First-principles data

Formula; Symmetry; System; Functional; Result; measured
Ba2Y2O5; C2/m; -3% uniaxial strain along [100]; ωB97X; computed E_g^dir 9.285 eV; -
MgZn₂S₃; P3m1; P = 0.5 GPa; HSE12; computed E_g^dir 3.963 eV; -
AlB₃N₄; Pm; -1% uniaxial strain parallel to [001]; DD-PBE0; computed E_g^dir 5.173 eV; -
Li2PbO3; C2/c; -; HSE06; computed E_g^dir 2.777 eV; -
Sc2GaAl3N6; P3m1; -; HSE06; computed E_g^dir 3.155 eV; -
CuAgGa2S2Se2; P1; -; evGW0@r²SCAN; computed E_g^dir 1.304 eV; -
germanane (GeH); P3̄m1; -; rev-vdW-DF2; computed E_g^dir 0.714 eV; -
BeMg3S3Se; R3m; -; r²SCAN; computed E_g^dir 3.351 eV; -
InAlN₂; P3m1; +1% (112̄0) biaxial strain, out-of-plane dimension fixed; GW (G0W0@r²SCAN); computed E_g^dir 2.010 eV; Al0.5In0.5N (alloy, wurtzite, P63mc): optical gap = 2.56 eV (film, sputtered on sapphire, degenerate n-type 10^20-10^21 cm-3, Burstein-Moss shifted)
GeSi5; I-4m2; -2.4% uniaxial strain along [001]; B1WC; computed E_g^dir 0.941 eV; -
MgZn₄S₃Te₂; Imm2; +2% uniaxial strain parallel to [100]; r²SCAN; computed E_g^dir 1.678 eV; -
YZnPO; P4/nmm; -; HSE06; computed E_g^dir 2.056 eV; -
BiInSe₃; R3m; P = 3 GPa; LDA; computed E_g^dir 0.531 eV; -
3R-MoSe2; R3m; +2.4% biaxial strain in the (0001) plane; r²SCAN+rVV10; computed E_g^dir 1.320 eV; unstrained MoSe2 (P63/mmc): smallest direct gap = 1.57 eV (300 K, A exciton transition energy, exciton binding not added)
2H-GaAs; -; sheared by +6.75% between the [0001] and [112̄0] axes; HISS; "computed E_g^dir 1.624 eV; strain energy 13.77 meV/atom; σ_shear 2.901 GPa"; unstrained GaAs (F-43m): band gap = 1.43 eV (bulk)
K3In2I5; C2/m; on the lattice of Tl3In2I5; HSE06; computed E_g^dir 3.133 eV; -
Cd₂HgMgTe₄; Pmm2; -; HSE06; computed E_g^dir 1.397 eV; -
MgCdZnS₃; R3m; -1% uniaxial strain parallel to [112̄0]; HSE06; computed E_g^dir 2.857 eV; -
CdCl₂; I4̄2d; -; PBEsol; computed E_g^dir 3.165 eV; CdCl2 (R-3m): band gap = 6.4 eV (single crystal, near-normal-incidence reflectance)
CaSc2ZrO6; R3; -; HSE03; computed E_g^dir 5.913 eV; -
cubic antiperovskite Mg₃NSb; -; P = 2 GPa; PBEsol; computed E_g^dir 0.918 eV; Mg3NSb (Pm-3m): smallest direct gap = 1.3 eV (film, 295 K, optical absorption onset)
PtCdF₆; R3̄; -; LDA; computed E_g^dir 2.345 eV; -
6H-SiC; -; -; LDA+SOC; computed E_g^dir 3.084 eV; SiC (3C, F-43m): smallest direct gap = 6.0 eV (298 K)
InGa₄N₅; Imm2; -; r²SCAN; computed E_g^dir 1.379 eV; InGa4N5 (alloy, P63mc): band gap = 2.66 eV (film, 45 nm, band-edge photoluminescence peak)